CaTe (F-43m) by r2SCAN -> computed band gap Eg 3.37 eV; vs observed: CaTe (Fm-3m): optical gap = 4.1 eV
orthorhombic NbC (niobium(IV) carbide) (Cmcm) by HSEsol -> computed band gap Eg 0.00 eV; vs observed: NbC (phase not stated): band gap = 0 eV (a metal, no gap)
Ba2HfO4 (I4/mmm) by evGW@r2SCAN -> computed band gap Eg 5.18 eV
tetragonal Ca2AgAlTe4 (I-42m) by PBEsol -> computed band gap Eg 1.58 eV
orthorhombic ordered Ga0.2Al0.8P0.2As0.8 (Imm2) by PBEsol -> computed band gap Eg 1.34 eV
rhombohedral BaNiCl6 (R-3m) by r2SCANh -> computed band gap Eg 0.91 eV
rhombohedral Cs2K2ZnBiP (R3m) by DSH -> computed band gap Eg 1.63 eV
monoclinic Ge3S4Se2 (C2/m) by HSE06+D3(BJ) -> computed band gap Eg 0.70 eV
double perovskite Sr2AlTaO6 (Fm-3m) by r2SCANh -> computed band gap Eg 5.03 eV
orthorhombic Sr2PtAl (Amm2) by BEEF-vdW -> computed band gap Eg 0.00 eV
cubic TiS2 (Fd-3m) by LC-ωPBE -> computed band gap Eg 4.37 eV; vs observed: TiS2 (C6, P-3m1): optical gap = 0.7 eV (298 K, Ti1+xS2, x near 0)
triclinic Mg2ZnIn2Se6 (P1) by evGW0@r2SCAN -> computed band gap Eg 2.42 eV
monoclinic GeO2 (germanium oxide) (C2/m) by HSE06 -> computed band gap Eg 4.27 eV; vs observed: GeO2 (rutile, P42/mnm): band gap = 4.68 eV
tetragonal AgCu2AsTe4 (I-42m) by optB88-vdW -> computed band gap Eg 0.00 eV
rhombohedral Ti2PtN (R-3m) by WC -> computed band gap Eg 0.00 eV
rhombohedral NbTi2Se6 (R-3) by r2SCAN+D3(BJ) -> computed band gap Eg 0.00 eV